Calculated properties

With MACE-MPA-0 (machine-learned potential), we obtain for SrB₂PbO₆ in R3̄, No. 148 (+3% biaxial strain in the (0001) plane) a volume of 13.5 Å³ per atom.
With PBEsol, we obtain for Fe₉Co₂Mn in P4/mmm, No. 123 (remark: doubtful) a volume of 10.2 Å³ per atom.
As measured, Pt3Nb (P21/m) has a volume of 15.35 Å³/atom (diffraction). Calculations on Pt₃Nb in P2₁/m, No. 11 with SG4 yield a volume of 15.3 Å³ per atom.
Calculations on Al₆In₂Sb₅As₃ in P3m1, No. 156 with r2SCAN yield a volume of 28.3 Å³ per atom.
Calculations on PdNiPt₂S₈ in P1̄, No. 2 with r2SCAN+rVV10 yield a volume of 17.7 Å³ per atom.
As measured, Ga3Ti5 (P63/mcm) has a volume of 16.55 Å³/atom (diffraction). With HSE06, we obtain for Ga₃Ti₅ in Cmmm, No. 65 a volume of 15.9 Å³ per atom.
Calculations on Pt2AgAuGa4 in Pm with r2SCAN+SOC yield a volume of 16.7 Å³ per atom.
With CHGNet 0.3.0 (machine-learned potential), we obtain for MnP-type MoAs (-1% biaxial strain in the (001) plane) a volume of 16.5 Å³ per atom.
Calculations on Ga₅IrZr in P4/mmm, No. 123 (-1% biaxial strain in the (001) plane) with MACE-MPA-0 (machine-learned potential) yield a volume of 17.1 Å³ per atom.
Experiment gives unstrained Ta2Ca2O7 (Fd-3m) a volume of 12.67 Å³/atom (diffraction). Calculations on pyrochlore Ta₂Ca₂O₇ (+1% uniaxial strain along [110]) with LAK yield a volume of 13.2 Å³ per atom.
With HSE06+D3, we obtain for C₄H₁₀F₄SiS₂ in P2₁/c, No. 14 a volume of 10.1 Å³ per atom.
Calculations on Hg₂Cd₂KSb₃ in R3̄m, No. 166 with PET-MAD-S 1.6 (machine-learned potential) yield a volume of 32.2 Å³ per atom.
Calculations on GaAlNp in P6/mmm, No. 191 (+1.2% biaxial strain in the (0001) plane) with PET-OMat-S (machine-learned potential) yield a volume of 19.3 Å³ per atom.
Calculations on Ni5BiIn9 in P31m with PET-OMat-S (machine-learned potential) yield a volume of 20.5 Å³ per atom.
With optB86b-vdW, we obtain for Zn₂BeMg₂Te₅ in I4̄m2, No. 119 (-2.4% uniaxial strain along [110]) a volume of 29.1 Å³ per atom.
Experimentally, ULi2O4 (Pnma) has a volume of 11.73 Å³/atom (diffraction). Calculations on ULi₂O₄ in Cmmm, No. 65 with MACE-MPA-0 (machine-learned potential) (remark: doubtful: it relaxed to a cell whose proportions differ from the given one's by over 8%) yield a volume of 13.4 Å³ per atom.
With MACE-MPA-0 (machine-learned potential), we obtain for CdCaOS in P6₃mc, No. 186 a volume of 20.1 Å³ per atom.
Measurements on unstrained Al2MgO4 (Fd-3m) find a volume of 9.87 Å³/atom (diffraction). Calculations on Al₂MgO₄ spinel in Fd3̄m, No. 227 (-0.75% uniaxial strain along [111]) with MACE-MPA-0 (machine-learned potential) yield a volume of 9.7 Å³ per atom.
In the lab, unstrained NbTe2 (C2/m) shows a volume of 26.20 Å³/atom (diffraction). With r2SCAN, we obtain for monoclinic NbTe2 in C2/m (+1.5% biaxial strain in the (010) plane) a volume of 28.2 Å³ per atom.
With MACE-MPA-0 (machine-learned potential), we obtain for Ti2Ni2In in P4/mbm a volume of 15.1 Å³ per atom.
With TM, we obtain for VKCs₂I₆ in Fm3̄m, No. 225 a volume of 43.2 Å³ per atom.
Calculations on Sn₃Hg₃Se₄Te₂ in C2/m, No. 12 with r2SCAN yield a volume of 27.0 Å³ per atom.
Calculations on Ni2Al in Pnma with r2SCAN yield a volume of 11.2 Å³ per atom.
Calculations on MnFe2Pt2Ni5 in P4/mmm (+1% uniaxial strain along [100]) with PBEsol yield a volume of 11.9 Å³ per atom.